Calculated properties

[DFT-r2SCAN] Rb2ZrBr6 (I4/m) (remark: without LO-TO splitting): highest zone-center phonon frequency = 226 cm-1
[DFT-r2SCAN] OsNi5 (Cmmm) (remark: without LO-TO splitting): highest zone-center phonon frequency = 280 cm-1
[DFT-PBEsol] CaGaH5 (P21) (remark: without LO-TO splitting): highest zone-center phonon frequency = 1902 cm-1
[DFT-HSE06] MnGa (P213) (remark: doubtful; without LO-TO splitting): highest zone-center phonon frequency = 203 cm-1
[DFT-HSE06] BeAg2TiSe4 (I-4) (remark: without LO-TO splitting): highest zone-center phonon frequency = 446 cm-1
[DFT (LDA)] Sn2C3Si3 (Cmm2) (remark: without LO-TO splitting): highest zone-center phonon frequency = 1238 cm-1
[DFT-r2SCAN] Cu2HgSiSe4 (I-42m), -3% (001) biaxial strain (remark: without LO-TO splitting): highest zone-center phonon frequency = 420 cm-1
[CHGNet 0.3.0 (machine-learned potential)] A15 Cr3Ge (remark: without LO-TO splitting): highest zone-center phonon frequency = 203 cm-1
[PBEsol+D3(BJ)] ordered Ga0.25Al0.75As0.25Sb0.75 (P3m1), uniaxial [0001] strain of +2.4%, laterally clamped (remark: without LO-TO splitting): highest zone-center phonon frequency = 345 cm-1
[DFT-r2SCAN] carborundum (SiC) (Imm2), -1.6% (100) biaxial strain (remark: without LO-TO splitting): highest zone-center phonon frequency = 931 cm-1; vs experiment: unstrained SiC (3C (zinc blende), F-43m): highest zone-centre phonon = 797.5 cm⁻¹ (292 K, FTIR reflectance)
[DFT-r2SCAN] Ba2IrCu (R3m), +1.5% biaxial strain in the (0001) plane (remark: without LO-TO splitting): highest zone-center phonon frequency = 166 cm-1
[rVV10] GeAs2STe3 (R3m), using the GeSb2STe3 cell parameters (remark: without LO-TO splitting): highest zone-center phonon frequency = 192 cm-1
[SevenNet-0 (machine-learned potential)] ScWF6 (Fm-3m) (remark: without LO-TO splitting): highest zone-center phonon frequency = 611 cm-1
[DFT (LDA)] Zn2SnSiAs4 (I-42m), at 0.5 GPa (remark: without LO-TO splitting): highest zone-center phonon frequency = 413 cm-1
[PET-OMat-S (machine-learned potential)] CoCrF6 (R-3), using the CoWF6 cell parameters (remark: without LO-TO splitting): highest zone-center phonon frequency = 663 cm-1
[DFT-PBEsol] MgGa2HfO6 (R3) (remark: without LO-TO splitting): highest zone-center phonon frequency = 671 cm-1
[DFT-r2SCAN] CsOsF6 (R-3m) (remark: without LO-TO splitting): highest zone-center phonon frequency = 676 cm-1
[DFT-PBEsol] B5Al3P5As3 (P3m1) (remark: without LO-TO splitting): highest zone-center phonon frequency = 731 cm-1
[DFT-PBEsol] Sr4ZnO5 (I4) (remark: without LO-TO splitting): highest zone-center phonon frequency = 415 cm-1
[DFT-r2SCAN] Nb3Mn (Cmmm) (remark: without LO-TO splitting): highest zone-center phonon frequency = 241 cm-1
[DFT-HSE06] Y2Au2Zn (Cmmm) (remark: without LO-TO splitting): highest zone-center phonon frequency = 178 cm-1
[HSEsol] CaYCuZn (F-43m) (remark: without LO-TO splitting): highest zone-center phonon frequency = 207 cm-1
[rVV10] Zr2SnPtSe8 (P3m1) (remark: without LO-TO splitting): highest zone-center phonon frequency = 242 cm-1
[PET-OMAD-S (machine-learned potential)] ordered CdSnS1.5Se0.5 (R3m), using the Pb2Sn2S3Se cell parameters (remark: without LO-TO splitting): highest zone-center phonon frequency = 218 cm-1